| Compound | Space group | Case | Method | Remark | Result | experimental value |
|---|---|---|---|---|---|---|
| CuCo2As2O8 | P-1 | (001) surface, 18.7 Å film | r²SCAN+rVV10 | - | highest spin magnetic moment among all atomic sites 2.634 Bohr magnetons | - |
| monoclinic Na2CrF4 | P21/c | (010)-oriented surface, 9.4 Å slab | DFT-PBEsol | - | highest spin magnetic moment among all atomic sites 3.159 Bohr magnetons | - |
| tetragonal Rb2VF4 | I4/mmm | - | DFT-r2SCAN | - | highest spin magnetic moment among all atomic sites 2.413 Bohr magnetons | - |
| tetragonal cobalt dicyanamide | P42/mnm | - | LDA+U | - | highest spin magnetic moment among all atomic sites 2.536 Bohr magnetons | CoC4N6 (Pnnm): ordered moment 2.67 μB (for Co, neutron powder diffraction) |
| rhombohedral lanthanum gallate | - | substitutional W on the Ga site, substitution level 1/8 | DFT-r2SCAN | doubtful | highest spin magnetic moment among all atomic sites 1.486 Bohr magnetons | - |
| MgV2O6 | C2/m | neutral Mg interstitial, 27-atom cell | DFT-PBEsol | doubtful: the result may have an error that comes from the set-up or the analysis | highest spin magnetic moment among all atomic sites 0.463 Bohr magnetons | - |
| K2UF6 | P-62m | - | PBEsol+U | - | highest spin magnetic moment among all atomic sites 1.682 Bohr magnetons | - |
| V2WMoTe8 | P3m1 | neutral Mo vacancy, 48-atom cell | DFT-r2SCAN | - | highest spin magnetic moment among all atomic sites 1.254 Bohr magnetons | - |
| D03 Fe3Ga | Fm-3m | - | LDA (VWN) | - | highest spin magnetic moment among all atomic sites 2.359 Bohr magnetons | ordered moment 2.18 μB (for Fe, 298 K, site D) |
| Cr2PdTe6 | - | 2D sheet | optPBE-vdW | doubtful: the moment doesn't fit the electron count, so bands are partly filled on this k-mesh | highest spin magnetic moment among all atomic sites 2.775 Bohr magnetons | - |
| rhombohedral CuRhF6 | R-3 | - | DFT-r2SCAN | - | highest spin magnetic moment among all atomic sites 0.934 Bohr magnetons | - |
| monoclinic Mn4SnO8 | C2/m | - | DFT-r2SCAN | not the ground state | highest spin magnetic moment among all atomic sites 3.514 Bohr magnetons | - |
| monoclinic Cr2Ti4TaNbN8 | C2/m | - | DFT-HSE06 | - | highest spin magnetic moment among all atomic sites 2.600 Bohr magnetons | - |
| CaSe2O5 | C2/c | neutral Cu interstitial, 32-atom cell | mBEEF | doubtful: differences from other cells or methods may come from unequal k-meshes, smearings or other settings | highest spin magnetic moment among all atomic sites 0.418 Bohr magnetons | - |
| monoclinic potassium tetrachloroferrate(III) | P21/c | (001)-oriented surface, 9.7 Å slab | DFT (LDA) | - | highest spin magnetic moment among all atomic sites 3.853 Bohr magnetons | - |
| rhombohedral MnCu2TeO6 | R3 | - | DFT-PBEsol | doubtful | highest spin magnetic moment among all atomic sites 2.379 Bohr magnetons | - |
| Mn2Ag2AlS6 | - | (010) film, about 10 Å thick (on the ordered crystal's own axes), with O for the outermost S | DFT-r2SCAN | - | highest spin magnetic moment among all atomic sites 3.418 Bohr magnetons | - |
| Rb2VSe5 | C2 | (001) surface, 14.8 Å film | DFT-r2SCAN | not the ground state | highest spin magnetic moment among all atomic sites 0.073 Bohr magnetons | - |
| rhombohedral CsCrTe2 | R3m | - | DFT-PBEsol | - | highest spin magnetic moment among all atomic sites 3.158 Bohr magnetons | - |
| trigonal Sr3Fe3Si2NbO14 | P321 | - | DFT-PBEsol | not the ground state | highest spin magnetic moment among all atomic sites 3.708 Bohr magnetons | ordered moment 3.87 μB (for Fe, 1.8 K, neutron powder diffraction) |
| rhombohedral BaOsF6 | R-3m | - | PBEsol+SOC | doubtful: the moment doesn't fit the electron count, so bands are partly filled on this k-mesh | highest spin magnetic moment among all atomic sites 1.093 Bohr magnetons; largest orbital moment magnitude on any atom 0.398 Bohr magnetons | - |
| tetragonal MnPd14Ag | P4/mmm | - | DFT-HSE06 | - | highest spin magnetic moment among all atomic sites 4.457 Bohr magnetons | - |
| rhombohedral Rb2ScAgF6 | R-3 | neutral antisite Sc on the Ag sublattice, cell size N_atoms = 40 | mTASK | - | highest spin magnetic moment among all atomic sites 0.890 Bohr magnetons | - |
| orthorhombic VBiO3 | Pnma | (100)-oriented surface, 5.6 Å slab | DFT-r2SCAN | - | highest spin magnetic moment among all atomic sites 1.177 Bohr magnetons | - |
| tetragonal RhCo3Al4 | P4/mmm | neutral antisite Al on the Rh sublattice, cell size N_atoms = 32 | SOGGA11 | - | highest spin magnetic moment among all atomic sites 0.015 Bohr magnetons | - |
| trigonal RbNiInCl6 | P312 | (11-20)-oriented surface, 9.5 Å slab | r²SCAN+rVV10 | - | highest spin magnetic moment among all atomic sites 1.629 Bohr magnetons | - |
| rhombohedral MgCoO3 | R-3 | (0001)-oriented surface, 4.5 Å slab | optPBE-vdW | - | highest spin magnetic moment among all atomic sites 0.726 Bohr magnetons | - |
| 1T-tin disulfide | - | substitutional vanadium on the Sn site, substitution level 1/9 | PBEsol+SOC | - | highest spin magnetic moment among all atomic sites 1.004 Bohr magnetons; largest orbital moment magnitude on any atom 0.072 Bohr magnetons | - |
| monoclinic Ca2Cr2O5 | Cm | - | DFT-r2SCAN | not the ground state | highest spin magnetic moment among all atomic sites 2.504 Bohr magnetons | - |
| tetragonal MnFe2CoNi2 | P4/mmm | (110)-oriented surface, 5.2 Å slab | DFT-PBEsol | doubtful | highest spin magnetic moment among all atomic sites 3.832 Bohr magnetons | - |
| Cs2LiFeCl6 | Fm-3m | (110) surface, 10.6 Å film | HSE12s | not the ground state | highest spin magnetic moment among all atomic sites 4.226 Bohr magnetons | - |
| rhombohedral GdCuO2 | R-3m | (11-20)-oriented surface, 5.4 Å slab | DFT-PBEsol | - | highest spin magnetic moment among all atomic sites 6.838 Bohr magnetons | - |